DFT results

At the r²SCAN level, Sn$_{3}$NiSr (I4mm, #107) shows a DOS within ~0.4 eV of E$_{F}$ of 0.336 states/eV per atom.
According to MS1, the Ir$_{\mathrm{Pt}}$ defect in Pt$_{3}$Yb (Pm$\bar{3}$m, #221) (1 out of 24) (remark: doubtful: it includes the strain energy of another functional's geometry) has a substitution energy E$_{sub}$ of 1.08 eV.
At the r²SCAN level, GaCu$_{2}$Mn (Fm$\bar{3}$m, #225) shows a net magnetization of 0.96 μB per atom.
According to r²SCAN+D3(BJ), P substituting for Se (3-fold site) in In3Se4 (R-3m) (1 in 16) has a substitution energy E$_{sub}$ of 1.36 eV.
According to HISS, the (110) surface of AgCuAu2Sn2 (Cmme) (8.0 Å film) has a calculated E$_{g}$ of 0.00 eV.
At the MACE-MPA-0 (machine-learned potential) level, MgCu4P2 (P42/mnm) (remark: without LO-TO splitting) shows a highest phonon wavenumber at q = 0 (without LO–TO splitting) of 340 1/cm.
According to r²SCAN, As substituting for O in rhombohedral LaAlO3 (R-3c) (1 in 24) (remark: doubtful: it includes the strain energy of another functional's geometry) has a substitution energy E$_{sub}$ of 10.91 eV.
At the PBEsol level, MnNb$_{2}$Si$_{2}$ (P4/mbm, #127) (remark: not the ground state; without LO-TO splitting) shows a highest phonon wavenumber at q = 0 (without LO–TO splitting) of 506 1/cm.
According to MS0, In substituting for Ge in Hf2Ge (I4/mcm) (1 in 8) (remark: doubtful: it includes the strain energy of another functional's geometry) has a substitution energy E$_{sub}$ of 2.04 eV.
At the r²SCAN+rVV10 level, AlAuAg$_{7}$GeSb (Cm, #8) shows a calculated E$_{g}$ of 0.00 eV.
According to PBEsol, MgNbRuNi (F-43m) has a volume per atom of 14.4 Å³ per atom.
According to PBEsol+DMFT, the Ga$_{\mathrm{Nb}}$ defect (next to 3 S and 3 Se) in Sn$_{2}$Nb$_{2}$S$_{7}$Se (P3m1, #156) (1 out of 6) has a largest screened d-shell local moment in the paramagnetic phase of 0.287 μB and a max. d-shell μ$_{inst}$ of 1.698 μB.
According to r²SCAN, W$_{2}$TiHfAs$_{4}$ (Cm, #8) has a calculated E$_{g}$ of 0.00 eV.
According to r²SCAN, RuSc$_{2}$GeSi(010) (C2/m, #12) (8.1-Å-thick slab) has a DOS within ~0.2 eV of E$_{F}$ of 0.826 states/eV per atom.
At the r²SCAN+rVV10+SOC level, the (010) surface of Pb4Cd2S3Se3 (C2/m) (12.4 Å film) (remark: doubtful: it includes the strain energy of another functional's geometry) shows a surface formation energy of 0.45 J/m2.
At the r²SCAN level, a free-standing 2D crystal of tin(II) chloride (C2/m, #12) (1L) shows a calculated E$_{g}$ of 2.59 eV. As measured, bulk SnCl2 (Pnma) has a band gap of 3.9 eV (300 K, diffuse reflectance).